Computed values

| formula | symmetry | system | method | remark | result | experiment |
|---|---|---|---|---|---|---|
| Fe4C3O | R-3m, rhombohedral | - | MACE-MPA-0 (machine-learned potential) | - | minimum optical phonon frequency ω_min at the Γ point (imaginary modes negative) -148.0 cm⁻¹ | - |
| CuAuSn8 | C222, orthorhombic | (010)-plane biaxial strain: +0.8% | DFT-PBEsol | - | cell volume per atom 24.2 Å³ per atom | - |
| W4Mo3 | R-3m, rhombohedral | - | SevenNet-0 (machine-learned potential) | - | cell volume per atom 16.1 Å³ per atom | - |
| CrGaSe3 | P21/m, monoclinic | moments aligned ferromagnetically | rev-vdW-DF2 | - | net spin moment 0.60 μB per atom | - |
| SrWAs3 | C2/m, monoclinic | - | PET-OMAD-S (machine-learned potential) | without LO-TO splitting | highest phonon wavenumber at q = 0 (without LO–TO splitting) 290 cm⁻¹ | - |
| Ti2V4MoWGe4 | Cm, monoclinic | constrained to the Ti2V4MoWSi4 lattice | DFT-HSE06 | - | DOS near E_F (about ±0.4 eV) 0.450 states/eV per atom | - |
| Co4Ge | C2/c, monoclinic | - | DFT-PBEsol | - | ρ 9.368 g cm⁻³; ⟨d_NN⟩ 2.328 Å; a 4.692 Å; unit-cell parameter b 11.15 Å; lattice parameter c 4.696 Å; cell angle beta (conventional cell) 117.2 degrees | - |
| Ru6CoNi | Pm-3, cubic | - | SevenNet-l3i5 (machine-learned potential) | - | cell volume per atom 13.3 Å³ per atom | - |
| MnRu3 | Pmmn, orthorhombic | under biaxial strain of +2.4% in the (001) plane, other dimensions fixed | DFT-r2SCAN | doubtful | DOS near E_F (about ±0.2 eV) 0.770 states/eV per atom; spin polarization ratio near the Fermi energy 7.23 %; largest atomic spin magnetic moment 3.251 μB; strain energy per atom -128.8 meV per atom; avg. in-plane stress (+ = tension) 0.405 GPa | - |
| AlRu7 | P2/m, monoclinic | - | DFT-r2SCAN | - | cell volume per atom 13.7 Å³ per atom | - |
| zeta′-Au5Sn | - | (11-20)-plane biaxial strain: -1.5% | DFT-PBEsol | - | cell volume per atom 17.7 Å³ per atom | unstrained Au5Sn (R32): volume = 17.88 Å³/atom (diffraction) |
| KAgCl3 | R-3c, rhombohedral | (0001)-plane biaxial strain: +1.6% | DFT-r2SCAN | - | a 7.274 Å; lattice parameter c 16.93 Å; ρ 3.252 g cm⁻³; ⟨d_NN⟩ 2.702 Å; shortest Ag–neighbor distance in the first coordination shell 2.552 Å; first-shell Ag bond distance (max.) 2.552 Å | - |
| Ga2Ge3S3Te3 | R3m, rhombohedral | - | r²SCAN+SOC | - | DOS near E_F (about ±0.4 eV) 0.215 states/eV per atom | - |
| SbCl5 | P63/mmc, hexagonal | - | DFT (LDA) | - | m_e* 0.30 m_e | - |
| Zr5Se6Te4 | P-3m1 | - | DFT (LDA) | - | DOS near E_F (about ±0.4 eV) 0.284 states/eV per atom | - |
| TaCoNi2Al4 | P4/mmm, tetragonal | - | DFT-PBEsol | - | DOS near E_F (about ±0.2 eV) 0.433 states/eV per atom; spin polarization ratio near the Fermi energy -0.28 %; largest atomic spin magnetic moment 0.716 μB; E_MCA (positive: easy axis, negative: easy plane) -0.016 meV per atom; MCA energy density (+ easy axis, − easy plane) -0.202 MJ/m³; M_orb for the most magnetic atomic species 0.038 μB | - |
| Hf4NiP | P4/mcc, tetragonal | - | DFT-PBEsol | - | DOS near E_F (about ±0.4 eV) 0.811 states/eV per atom | - |
| Mg3HfTi2Ag6 | Cmmm, orthorhombic | - | DFT-r2SCAN | - | DOS near E_F (about ±0.4 eV) 0.576 states/eV per atom; spin polarization ratio near the Fermi energy 16.24 %; largest atomic spin magnetic moment 1.150 μB | - |
| B2Cl3I3 | P-6, hexagonal | under 1.5 GPa pressure | HSE06+D3 | - | calculated direct band gap 3.599 eV | - |
| Hf4Ru5Li | P4/mmm, tetragonal | - | MACE-MPA-0 (machine-learned potential) | - | incompressibility 159 GPa | - |
| TaNb9 | P4/mmm | +2% biaxial strain in the (001) plane | DFT-r2SCAN | - | a 3.366 Å; lattice parameter c 16.12 Å; ρ 9.247 g cm⁻³; ⟨d_NN⟩ 2.872 Å; shortest Nb–neighbor distance in the first coordination shell 2.867 Å; first-shell Nb bond distance (max.) 2.880 Å | - |
| PtPd2NiGe4 | Pm | - | r²SCAN+rVV10 | doubtful: it includes the strain energy of another functional's geometry | ΔH_f -0.41 eV atom⁻¹ | - |
| CoNi3Ge2 | P4mm | - | PET-OMat-S (machine-learned potential) | - | Hill shear modulus 42.66 GPa; aggregate Young's modulus Y (VRH) 118.0 GPa; elastic stiffness coefficient c11 197.1 GPa; elastic stiffness coefficient c12 161.4 GPa; elastic stiffness coefficient c13 126.3 GPa; elastic stiffness coefficient c33 303.3 GPa | - |
| CdGe2 | R-3m, rhombohedral | - | DFT-r2SCAN | - | calculated energy band gap 0.00 eV | - |